With AM05, we obtain for a (101)-oriented Na4SSe surface [P4/mmm, tetragonal] (film 11.5 angstroms in thickness) an electron affinity of 1.30 eV.

With r2SCAN meta-GGA, we obtain for a 2D form of Ga4S2SeTe (remark: doubtful) an electron affinity of 3.97 eV.

With r2SCAN+rVV10, we obtain for a (10-10)-oriented MgSe2Zn surface [R-3m, rhombohedral] (film 4.4 angstroms in thickness) an electron affinity of 4.29 eV.

Calculations on a (010)-oriented PbS2Sn surface [Amm2, orthorhombic] (film 4.1 angstroms in thickness) with rVV10 yield an electron affinity of 3.85 eV.

With GGA-PBE, we obtain for a (11-20)-oriented GaInO4Zn surface [R3m, rhombohedral] (film 6.6 angstroms in thickness) an electron affinity of 4.74 eV.

With DFT-LDA, we obtain for a 2D form of PtS4Sn [C2/m, monoclinic] (2L) an electron affinity of 5.32 eV.

With r2SCAN meta-GGA, we obtain for a (0001)-oriented O3Sc2 surface [P-3m1, trigonal] (film 5.5 angstroms in thickness) an electron affinity of 2.95 eV.

Calculations on a (001)-oriented rutile F2Mg surface (film 10.8 angstroms in thickness) with GGA-PBE yield an electron affinity of 1.86 eV.

Calculations on a (11-20)-oriented SeSn2Te surface [R-3m, rhombohedral] (film 4.3 angstroms in thickness) with HSE06 hybrid DFT yield an electron affinity of 3.57 eV.

Calculations on a (11-20)-oriented HgMg3STe3 surface [P3m1, trigonal] (film 4.5 angstroms in thickness) with HSE06@PBE yield an electron affinity of 2.97 eV.

Calculations on a (010)-oriented AlGa3N3P surface [Cm, monoclinic] (film 5.0 angstroms in thickness) with GGA-PBEsol yield an electron affinity of 4.07 eV.

Calculations on a (0001)-oriented hexagonal La2O3 surface [P-3m1, trigonal] (film 12.1 angstroms in thickness) with vdW-DF2 yield an electron affinity of 1.94 eV. When La2O3 (P-3m1) is measured, the electron affinity is 1.9 eV.

With HSE06@PBE, we obtain for a 2D form of 4H-I2Pb (1 layer thick) an electron affinity of 3.52 eV.

Calculations on the (100) surface of SnSiO4 [P-421m] (4.5 Å film) with HSE06@PBE yield an electron affinity of 4.99 eV.

With PBE+D3(BJ), we obtain for a (11-20)-oriented MgO2Zn surface [P3m1, trigonal] (film 9.8 angstroms in thickness) an electron affinity of 3.56 eV.

With HSE06 hybrid DFT, we obtain for a 2D form of Pt2S2Se4Ti (remark: doubtful) an electron affinity of 4.68 eV.

Calculations on a 2D form of PtS2 [P-3m1, trigonal] (4L) with DFT-LDA yield an electron affinity of 5.16 eV.

Calculations on the (001) surface of rock-salt KCl [Fm-3m] (18.7 Å film) with HSE06 hybrid DFT yield an electron affinity of 0.96 eV. Measurements on KCl (Fm-3m) find an electron affinity of 0.6 eV (published photoelectric threshold minus luminescence-excitation gap).

Calculations on a (100)-cut slab of AlGaN2 (~10 Å thick ({11-20} of the parent hexagonal lattice), outermost Al replaced by Sb) with GGA-PBE yield an electron affinity of 2.93 eV.

Calculations on a (001)-oriented S2Sn surface [Fd-3m, cubic] (film 13.2 angstroms in thickness) with PW91 yield an electron affinity of 5.22 eV. When S2Sn (2H polytype, hexagonal layered, P-3m1) is measured, the electron affinity is 4.16 eV (single crystal, (001) face, 300 K, IPES and XPS secondary electron cut-off).

Calculations on a sheet of MgZnAsCl [P3m1] (1 layer) with r2SCAN+D3(BJ) (remark: doubtful) yield an electron affinity of 2.56 eV.

With GGA-PBE, we obtain for a sheet of HfSn2S6 [C2/m] (2 layers) an electron affinity of 5.87 eV.

With HSE06@PBE, we obtain for a (010)-oriented As4Ga5Sb surface [Cm, monoclinic] (film 6.1 angstroms in thickness) an electron affinity of 4.54 eV.

Calculations on a 2D form of FePSe3 [R-3, rhombohedral] (1 layer thick) with PBE+D3(BJ) (remark: doubtful) yield an electron affinity of 4.55 eV.

Calculations on a (11-20)-oriented rhombohedral GeSe surface (film 3.9 angstroms in thickness) with HSE06@PBE yield an electron affinity of 3.74 eV. In experiments on GeSe (Pnma), the electron affinity is 4.27 eV (ionisation energy less the band gap).

Calculations on a 2D form of B4NP3 with GGA-PBE yield an electron affinity of 3.75 eV.

With vdW-DF-cx, we obtain for a 2D form of Cl6LuY [C2, monoclinic] (4L) an electron affinity of 3.36 eV.

With PBEsol+D3, we obtain for a (110)-oriented B2 IRb surface (film 9.2 angstroms in thickness) an electron affinity of 1.46 eV. When IRb (Fm-3m) is measured, the electron affinity is 1.2 eV.

Calculations on a sheet of GeBi2S2Te2 with GGA-PBE (remark: doubtful) yield an electron affinity of 5.11 eV.

Calculations on a (110)-cut slab of CdS (thickness ≈ 15 Å, Te substituted for the outermost S) with HSE06@PBE yield an electron affinity of 4.13 eV.

Calculations on the (11-20) surface of CdZnSe2 [P3m1] (10.3 Å film) with GGA-PBEsol yield an electron affinity of 4.16 eV.

With r2SCAN meta-GGA, we obtain for a (001)-oriented GeO4Si surface [P2/c, monoclinic] (film 4.7 angstroms in thickness) an electron affinity of 4.05 eV.